{"formula": "RbCsBr2", "sg": "R-3m", "xc": "PET-OMat-S (machine-learned potential)", "volume [Å³/atom]": 46.8}
{"formula": "ZrFeRhGa", "sg": "F-43m", "case": "at p = 3 GPa", "xc": "PBEsol", "lowest optical phonon at the zone centre (negative if imaginary) [cm⁻¹]": 198.5}
{"formula": "HgPb2ICl3", "sg": "Cm", "xc": "vdW-DF2", "volume [Å³/atom]": 39.2}
{"formula": "copper indium sulfide (CuInS2)", "sg": "P3m1", "xc": "HSE06", "volume [Å³/atom]": 19.5, "measured": "CuInS2 (I-42d): volume = 21.22 Å³/atom (diffraction)"}
{"formula": "Cr4In", "sg": "I4/m", "xc": "PBEsol", "energy of formation [eV/atom]": 0.28}
{"formula": "Au6TeO6", "sg": "R-3", "xc": "PBEsol", "volume [Å³/atom]": 15.2}
{"formula": "ZrVN2", "sg": "Pmma", "xc": "r2SCAN", "net moment [μB/atom]": 0.31}
{"formula": "BaPdCuGa", "sg": "R3m", "xc": "PBEsol", "lowest optical phonon at the zone centre (negative if imaginary) [cm⁻¹]": 48.18}
{"formula": "YScAlN3", "sg": "P3m1", "case": "uniaxial strain ∥ [1-100]: -0.8%", "xc": "r2SCAN", "energy relative to the unstrained cell [meV/atom]": 0.698, "uniaxial stress, positive in tension [GPa]": -2.314}
{"formula": "Pt5Au", "sg": "P4/mmm", "xc": "PET-OMat-S (machine-learned potential)", "energy of formation [eV/atom]": 0.01}
{"formula": "PbHgS2", "sg": "Pmn21", "case": "at 1 GPa", "xc": "r2SCAN", "lattice constant a [Å]": 4.157, "lattice constant b [Å]": 11.78, "lattice constant c [Å]": 4.364, "density [g/cm³]": 7.338, "mean distance to the nearest neighbour [Å]": 2.577, "mean distance from the Hg site to its 3 nearest neighbours [Å]": 2.504}
{"formula": "alpha-Sn", "sg": "Fd-3m", "case": "-1.2% biaxial strain in the (001) plane", "xc": "GFN1-xTB (tight binding)", "volume [Å³/atom]": 34.1, "measured": "unstrained Sn (Fd-3m): volume = 34.19 Å³/atom (diffraction)"}
{"formula": "Lu2S2Te", "sg": "Immm", "xc": "PBEsol+D3(BJ)", "remark": "doubtful: it includes the strain energy of another functional's geometry", "energy of formation [eV/atom]": -1.83}
{"formula": "Mg2CdZnO4", "sg": "P-4m2", "xc": "PBEsol", "mean electron mass [m_e]": 0.24}
{"formula": "Cs2RbRhF6", "sg": "R-3", "case": "+0.75% shear strain between [11-20] and [0001]", "xc": "r2SCAN", "long-wavelength refractive index (mean over directions)": 1.552}
{"formula": "carbon dioxide (CO2)", "sg": "C2", "case": "(001) in-plane biaxial strain of -1%", "xc": "PBEsol", "energy relative to the unstrained cell [meV/atom]": 1.671, "mean in-plane stress, positive in tension [GPa]": -2.945}
{"formula": "Mg3BeP2O", "sg": "P4/mmm", "xc": "MACE-MPA-0 (machine-learned potential)", "volume [Å³/atom]": 16.5}
{"formula": "In5AlP3As3", "sg": "P3m1", "xc": "PET-OMat-S (machine-learned potential)", "shear modulus (Hill average) [GPa]": 29.78, "Young's modulus (Hill average) [GPa]": 75.79, "elastic constant C11 [GPa]": 100.8, "elastic constant C12 [GPa]": 35.95, "elastic constant C13 [GPa]": 29.24, "elastic constant C33 [GPa]": 109.2}
{"formula": "defect chalcopyrite cadmium gallium selenide", "xc": "PBEsol", "volume [Å³/atom]": 25.3, "measured": "volume = 25.28 Å³/atom (diffraction)"}
{"formula": "Cs2Rb2TlBr5", "sg": "C2", "xc": "HSE06", "bulk modulus [GPa]": 12}
{"formula": "AgGa3As2Se2", "sg": "P-4m2", "case": "+2.4% biaxial strain in the (110) plane", "xc": "SCAN", "remark": "doubtful: the gap is so narrow that the bands may be crossed or inverted", "calculated band gap [eV]": 0.09}
{"formula": "Nb6WZn", "sg": "I4/mmm", "xc": "PET-OMat-S (machine-learned potential)", "remark": "without LO-TO splitting", "top optical phonon [cm-1]": 221}
{"formula": "HfNb4", "sg": "Fmmm", "xc": "HSE06", "density of states within about 0.4 eV of the Fermi level [states/eV per atom]": 1.093}
{"formula": "zinc blende boron phosphide", "case": "uniaxial strain ∥ [110]: +1%", "xc": "GFN1-xTB (tight binding)", "energy relative to the unstrained cell [meV/atom]": 1.206, "uniaxial stress, positive in tension [GPa]": 3.199}